{"formula": "fluorite-type Al2Cu", "sg": "Fm-3m", "case": "-2% biaxial strain in the (001) plane", "xc": "LDA", "average volume per atom [Å³ per atom]": 15.0, "measured": "unstrained Al2Cu (I4/mcm): volume = 14.96 Å³/atom (diffraction)"}
{"formula": "ScAlO3", "sg": "Imma", "xc": "PBEsol", "average volume per atom [Å³ per atom]": 9.5, "measured": "ScAlO3 (Pnma): volume = 9.30 Å³/atom (293 K, diffraction)"}
{"formula": "SrCaTi₂O₆", "sg": "Cmmm, No. 65", "case": "(001)-plane biaxial strain: +2%", "xc": "PBE", "average volume per atom [Å³ per atom]": 12.2}
{"formula": "Cu₄AlGa₃O₈", "sg": "P-3m1, No. 164", "xc": "PBEsol", "electron effective mass m* [m0]": 0.55}
{"formula": "Mo₄PtNi₃", "sg": "P4/mmm, No. 123", "xc": "PET-OMat-S (machine-learned potential)", "elastic stiffness coefficient c44 [GPa]": 147.8, "νH": 0.315, "aggregate compressional wave velocity VP [km/s]": 5.572, "polycrystalline shear wave velocity [km/s]": 2.898, "θD from the mean sound velocity [K]": 403.3}
{"formula": "SnSi2O6", "sg": "C222", "xc": "PET-OMAD-S+D3(BJ) (machine-learned potential)", "average volume per atom [Å³ per atom]": 16.0}
{"formula": "AlB2-type TiB₂", "sg": "P6/mmm, No. 191", "xc": "r2SCAN", "near-Fermi-level density of states (DOS, window half-width ≈ 0.2 eV) [states/eV per atom]": 0.127}
{"formula": "ZrTe2", "case": "sheet", "xc": "HSE06", "remark": "doubtful: this k-mesh is coarse for a metal", "E_vac − EF [eV]": 4.87}
{"formula": "Sn₂SSe", "case": "ultrathin sheet", "xc": "AM05", "remark": "doubtful", "ionization energy [eV]": 4.38}
{"formula": "Ba₃Ge₂", "sg": "P4₃2₁2, No. 96", "xc": "PBEsol", "K0 [GPa]": 32}
{"formula": "HfVGeO₆", "sg": "P3m1, No. 156", "case": "under 10 GPa pressure", "xc": "PBEsol", "near-Fermi-level density of states (DOS, window half-width ≈ 0.2 eV) [states/eV per atom]": 0.505, "spin polarization near EF [%]": 100, "max. atomic spin moment ms [μB]": 1.139}
{"formula": "β-ThSi₂", "xc": "r2SCAN", "near-Fermi-level density of states (DOS, window half-width ≈ 0.2 eV) [states/eV per atom]": 0.463, "avg. Fermi velocity vF [10⁵ m/s]": 6.494, "total-energy difference E − E_I41/amd [meV atom⁻¹]": -12.29}
{"formula": "In₆GaN₂As₅", "sg": "R3m, No. 160", "xc": "PBE+D4", "near-Fermi-level density of states (DOS, window half-width ≈ 0.4 eV) [states/eV per atom]": 0.114}
{"formula": "MnFe₂Co₉", "sg": "P4/mmm, No. 123", "xc": "PBE", "near-Fermi-level density of states (DOS, window half-width ≈ 0.4 eV) [states/eV per atom]": 1.301, "spin polarization near EF [%]": -30.51, "max. atomic spin moment ms [μB]": 2.607}
{"formula": "Cu₂InAl₃", "sg": "Fmm2, No. 42", "xc": "optB88-vdW", "near-Fermi-level density of states (DOS, window half-width ≈ 0.2 eV) [states/eV per atom]": 0.349}
{"formula": "MnNi₂Si", "sg": "Fm-3m, No. 225", "xc": "LDA", "net spin moment [Bohr magnetons per atom]": 0.94}